perovskite O3ScSm, structure relaxed at the r²SCAN level
functional: an optimally tuned hybrid
remark: 4f levels left out
calculated lowest direct bandgap: 6.92 eV
measured: O3ScSm (Pnma): optical gap = 5.55 eV (from extrapolating the direct absorption edge, at an unstated temperature, by spectroscopic ellipsometry, on a film)

F4Sn [I4/mmm, no. 139]
functional: r²SCAN
lattice constant a: 4.082 Å
c-axis length: 7.868 Å
measured: a = 4.048, c = 7.93 Å (F4Sn type)

CsCu2I3 [Cmcm, no. 63]
functional: PBE+D3
mean atomic volume: 33.7 Å3/atom
measured: volume = 35.30 Å³/atom (diffraction)

scheelite-type NaIO4 [I41/a]
functional: r2SCANh
mean atomic volume: 13.8 Å3/atom
measured: volume = 14.18 Å³/atom (diffraction)

N2O6Sr [Pa-3, no. 205], structure relaxed at the r²SCAN level
functional: HSE06
remark: on the structure from r²SCAN
high-frequency relative permittivity: 2.42
measured: electronic permittivity = 2.46

defect stannite HgIn2Te4
functional: LAK
formation energy per atom: -0.39 eV atom⁻¹

CoO6Ta2 [P42/mnm, no. 136]
functional: r2SCAN+rVV10
cohesion energy: 7.04 eV atom⁻¹

gamma-CsPbI3 [Pnma]
functional: AM05
lattice constant a: 9.005 Å
lattice constant b: 12.515 Å
c-axis length: 8.643 Å
measured: a = 10.455, b = 4.801, c = 17.773 Å (powder X-ray diffraction, on the paper's own axes)

Ba2BiFeS5 [Pnma, no. 62]
functional: r²SCAN
compressional wave velocity v_p: 3.49 km s⁻¹

calcite CCaO3
functional: revTPSS
lattice constant a: 5.022 Å
c-axis length: 17.144 Å
measured: a = 4.99, c = 17.04 Å (calcite)

alpha-Sc
functional: optB86b-vdW
compressional wave velocity v_p: 5.71 km s⁻¹
speed of sound (shear): 3.28 km s⁻¹
T_Debye: 376 K
measured: longitudinal speed of sound = 5.57 km/s, transverse speed of sound = 3.07 km/s, Debye temperature = 360 K (low-temperature value)

CsCl-type BrTl [Pm-3m, no. 221]
functional: optB86b-vdW
compressional wave velocity v_p: 2.31 km s⁻¹
speed of sound (shear): 1.22 km s⁻¹
T_Debye: 129 K
measured: longitudinal speed of sound = 2.133 km/s (CsCl type, single crystal, 293 K, Hill average of single-crystal constants, ultrasonic pulse), transverse speed of sound = 1.096 km/s (CsCl type, single crystal, 298 K, Hill average of single-crystal constants, ultrasonic pulse), Debye temperature = 115 K

FeSi2 [Cmce, no. 64]
functional: optB88-vdW
total magnetic moment per atom: 0.00 μB per atom

Ba2NbO6Tb [I4/m, no. 87]
functional: revPBE
lattice constant a: 6.050 Å
c-axis length: 8.623 Å
measured: a = 5.984, c = 8.482 Å (diffraction)

corundum-type Mg4O9Ta2, structure relaxed at the r²SCAN level
functional: G₀W₀@r2SCAN, plus r2SCAN's shift by spin-orbit coupling
calculated lowest direct bandgap: 6.88 eV

orthorhombic Ba2Cu3O7Y
functional: RPBE
compressional wave velocity v_p: 5.02 km s⁻¹
speed of sound (shear): 2.80 km s⁻¹
T_Debye: 376 K
measured: longitudinal speed of sound = 4.2 km/s (ceramic, 300 K), transverse speed of sound = 2.6 km/s (ceramic, 300 K), Debye temperature = 430 K (calorimetric, low-temperature limit)

B2Fe2O5 [P-1, no. 2]
functional: BEEF-vdW
mean atomic volume: 10.5 Å3/atom

chalcopyrite AgGaS2
functional: r2SCANh
rigidity modulus μ of the isotropic aggregate: 20.7 GPa
orientation-averaged Young's modulus: 56.5 GPa
Poisson's ratio (polycrystalline average): 0.364
elastic stiffness coefficient c11: 91.3 GPa
elastic stiffness coefficient c12: 60.0 GPa
elastic stiffness coefficient c13: 60.1 GPa
measured: shear modulus = 19 GPa, Young's modulus = 52 GPa, Poisson's ratio = 0.37, C11 = 87.9 GPa (chalcopyrite, Brillouin scattering), C12 = 58.4 GPa (chalcopyrite, Brillouin scattering), C13 = 59.2 GPa (tetragonal, single crystal, 298 K)

Cs2Ge3MgSe8 [P212121, no. 19], cell and ions relaxed in r2SCAN+rVV10
functional: r2SCANh
calculated lowest direct bandgap: 2.49 eV
measured: band gap = 2.04 eV (orthorhombic)

La3Ni [Pnma, no. 62]
functional: optB88-vdW
formation energy per atom: -0.22 eV atom⁻¹
measured: formation enthalpy = -52.1 kJ/mol

RbTi2(PO4)3 [R-3c]
functional: HSEsol
rigidity modulus μ of the isotropic aggregate: 65.6 GPa
orientation-averaged Young's modulus: 170 GPa
Poisson's ratio (polycrystalline average): 0.294
elastic stiffness coefficient c11: 191 GPa
elastic stiffness coefficient c12: 80.1 GPa
elastic stiffness coefficient c13: 118 GPa

scheelite CaO4W
functional: B3LYP
calculated lowest direct bandgap: 6.03 eV

α-GeS
functional: GGA-PBE
lattice constant a: 10.791 Å
lattice constant b: 3.664 Å
c-axis length: 4.470 Å
measured: a = 10.494, b = 3.642, c = 4.305 Å (orthorhombic layered, single crystal, 300 K, single-crystal XRD, on the paper's own axes)

Ca(OH)2 [P-3m1]
functional: PBE+D3
lattice constant a: 3.587 Å
c-axis length: 4.774 Å
measured: a = 3.59 Å (hP3)

BiClTe [P63mc, no. 186]
functional: rev-vdW-DF2
formation energy per atom: -0.65 eV atom⁻¹
measured: formation enthalpy = -165 kJ/mol (give or take 0.023, at 298 K, from vapour pressures)

Au2Zr [I4/mmm, no. 139]
functional: r2SCAN+D3
local spin moment on Zr: 0.21 μB

AgBiCl6Cs2 double perovskite [Fm-3m, no. 225]
functional: r2SCAN+rVV10
mean atomic volume: 30.8 Å3/atom
measured: volume = 31.43 Å³/atom (293 K, diffraction)

alpha-Zr
functional: LDA
lattice constant a: 3.146 Å
c-axis length: 5.085 Å
measured: a = 3.231, c = 5.148 Å (α, hcp, 298 K)

CoCu2S4Sn [I-42m, no. 121]
functional: rVV10
mean atomic volume: 20.0 Å3/atom
measured: volume = 19.63 Å³/atom (diffraction)

ClFeO [Pmmn, no. 59]
functional: vdW-DF-cx
lattice constant a: 3.334 Å
lattice constant b: 3.659 Å
c-axis length: 7.940 Å
measured: a = 3.79 Å (on the paper's own axes)

MnO3Tb [Pnma, no. 62]
functional: BLYP
remark: of the electrons alone, at long wavelengths
n: 2.70
refractive index anisotropy (Δn): 0.185

O4SiZr [I41/amd, no. 141]
functional: r2SCAN, Reuss's bound at 300 K
bulk elastic modulus: 217 GPa
measured: bulk modulus = 227 GPa (zircon, single crystal, 298 K, assumed K' of 6.5; data considered anomalous, high-pressure X-ray diffraction)